DFT (LDA) gives Hg₇SeSTe₅ (No. 8) ((001) in-plane biaxial strain of +1.5%) a lattice constant a of 19.63 Å, a lattice constant b of 4.543 Å, a lattice constant c of 10.84 Å, a density of 8.010 g/cm³, a mean distance to the nearest neighbour of 2.698 Å and a shortest distance from Te to its first shell of neighbours of 2.779 Å.
DFT-PBEsol predicts that Pb₂CuWO₆ (lead copper tungsten oxide) (No. 87) (uniaxial strain ε = +1% along [001]) has a lattice constant a of 5.320 Å, a lattice constant c of 8.964 Å, a density of 9.919 g/cm³, a mean distance to the nearest neighbour of 2.079 Å, a shortest distance from Cu to its first shell of neighbours of 1.939 Å and a longest distance from Cu to its first shell of neighbours of 1.939 Å.
rev-vdW-DF2 predicts that W₃O₅Se₄ (No. 38) (under 1 GPa pressure) has a lattice constant a of 3.732 Å, a lattice constant b of 7.557 Å, a lattice constant c of 18.46 Å, a density of 6.042 g/cm³, a mean distance to the nearest neighbour of 2.027 Å and a shortest distance from W to its first shell of neighbours of 1.743 Å.
DFT-PBE predicts that InAlPSb (Pmm2) has a lattice constant a of 4.245 Å, a lattice constant b of 4.315 Å, a lattice constant c of 6.073 Å, a density of 4.397 g/cm³, a mean distance to the nearest neighbour of 2.547 Å and a shortest distance from Sb to its first shell of neighbours of 2.655 Å.
DFT-r2SCAN predicts that HfTiNb₂Si₄ (hafnium titanium niobium silicide) (No. 6) ((100) in-plane biaxial strain of -1.5%) has a lattice constant a of 5.124 Å, a lattice constant b of 3.661 Å, a lattice constant c of 6.492 Å, a density of 7.152 g/cm³, a mean distance to the nearest neighbour of 2.489 Å and a shortest distance from Nb to its first shell of neighbours of 2.580 Å.
DFT-PBE predicts that RuIr (P-6m2) (-1.2% biaxial strain in the (0001) plane) has a lattice constant a of 2.703 Å, a lattice constant c of 4.398 Å, a density of 17.50 g/cm³, a mean distance to the nearest neighbour of 2.696 Å, a shortest distance from Ru to its first shell of neighbours of 2.696 Å and a longest distance from Ru to its first shell of neighbours of 2.703 Å.
DFT-r2SCAN predicts that Ti3C2Ge (P63/mmc) (at 4.5 GPa) has a lattice constant a of 3.066 Å, a lattice constant c of 17.68 Å, a density of 5.543 g/cm³, a mean distance to the nearest neighbour of 2.200 Å, a shortest distance from Ge to its first shell of neighbours of 2.718 Å and a longest distance from Ge to its first shell of neighbours of 3.066 Å. In experiments on Ti3C2Ge (P63/mmc) at ambient pressure, a = 3.087 Å (powder, X-ray diffraction) and the density is 5.55 g/cm³.
r²SCAN+D3(BJ) predicts that HfZrSe₃Te (No. 156) ((0001) in-plane biaxial strain of +1%) has a lattice constant a of 3.853 Å, a lattice constant c of 12.62 Å, a density of 6.491 g/cm³, a mean distance to the nearest neighbour of 2.719 Å, a shortest distance from Se to its first shell of neighbours of 2.659 Å and a longest distance from Se to its first shell of neighbours of 2.705 Å.